Formula	Symmetry	Theory	Result	experiment
Sr2ZrTaO6	P4/mmm	DFT (r2SCAN)	density 6.575 g/cm³; mean distance to the nearest neighbour 2.201 Å; lattice constant a 4.090 Å; lattice constant c 8.204 Å; mean distance from the Sr site to its 12 nearest neighbours 2.895 Å	-
hexagonal ScCo<sub>6</sub>Ge<sub>6</sub>	P6/mmm	DFT (PBE)	density 8.065 g/cm³; mean distance to the nearest neighbour 2.454 Å; lattice constant a 5.051 Å; lattice constant c 7.775 Å; mean distance from the Co site to its 10 nearest neighbours 2.506 Å	a = 5.056, c = 7.799 Å (HfFe6Ge6 type)
MoW3	Fm-3m	DFT (PBE)	density 16.73 g/cm³; mean distance to the nearest neighbour 2.753 Å; lattice constant a 6.358 Å; mean distance from the W site to its 8 nearest neighbours 2.753 Å	-
Ni2In-type rubidium sulfide	-	DFT (PBEsol)	density 3.542 g/cm³; mean distance to the nearest neighbour 3.324 Å; lattice constant a 5.471 Å; lattice constant c 7.342 Å; shortest distance from Rb to another atom 3.159 Å	Rb2S (Fm-3m): density = 2.913 g/cm³
trigonal ordered PbSi<sub>1.5</sub>Ge<sub>0.5</sub>C<sub>2</sub>	P3m1	rev-vdW-DF2	density 6.798 g/cm³; mean distance to the nearest neighbour 2.077 Å; lattice constant a 3.197 Å; lattice constant c 17.10 Å; mean distance from the Pb site to its first shell of neighbours 2.275 Å	-
monoclinic VW<sub>3</sub>CN<sub>3</sub>	Cm	DFT (PBEsol)	density 12.44 g/cm³; mean distance to the nearest neighbour 1.970 Å; lattice constant a 11.94 Å; lattice constant b 2.948 Å; lattice constant c 5.097 Å; β of the conventional cell 102.4 °	-
tetragonal Hf<sub>2</sub>Ir<sub>3</sub>Pt<sub>3</sub>B<sub>2</sub>	P4mm	DFT (PBE)	density 17.01 g/cm³; mean distance to the nearest neighbour 2.228 Å; lattice constant a 3.971 Å; lattice constant c 9.538 Å; mean distance from the Ir site to its first shell of neighbours 2.111 Å	-
orthorhombic PdNi<sub>2</sub>	Immm	DFT (PBE)	density 9.899 g/cm³; mean distance to the nearest neighbour 2.550 Å; lattice constant a 2.652 Å; lattice constant b 3.572 Å; lattice constant c 7.927 Å; mean distance from the Pd site to its 12 nearest neighbours 2.617 Å	-
wurtzite beryllium oxide	P6<sub>3</sub>mc	DFT (PBE)	density 2.966 g/cm³; mean distance to the nearest neighbour 1.655 Å; lattice constant a 2.711 Å; lattice constant c 4.402 Å; shortest distance from Be to another atom 1.655 Å	density = 3 g/cm³ (alpha, hexagonal), a = 2.698, c = 4.377 Å (alpha, 298 K)
Cr3S4-type tricobalt tetraselenide	-	DFT (PBEsol)	density 7.635 g/cm³; mean distance to the nearest neighbour 2.345 Å; lattice constant a 11.54 Å; lattice constant b 3.518 Å; lattice constant c 6.051 Å; β of the conventional cell 119.3 °	a = 12.1, b = 3.57, c = 6.18 Å (powder, diffraction, on the paper's own axes); Co3Se4 (bornhardtite, Fd-3m): density = 6.17 g/cm³
cubic ordered Zn<sub>0.5</sub>Cd<sub>0.5</sub>Ni<sub>2</sub>O<sub>4</sub>	F-43m	DFT (LDA)	density 6.464 g/cm³; mean distance to the nearest neighbour 1.933 Å; lattice constant a 8.220 Å; mean distance from the Zn site to its 4 nearest neighbours 1.976 Å	-
ζ-Ta<sub>4</sub>C<sub>3</sub>	R-3m	PBE+D3(BJ)	density 14.80 g/cm³; mean distance to the nearest neighbour 2.186 Å; lattice constant a 3.114 Å; lattice constant c 30.46 Å; mean distance from the Ta site to its first shell of neighbours 2.202 Å	a = 3.116, c = 30 Å (laitakarite type)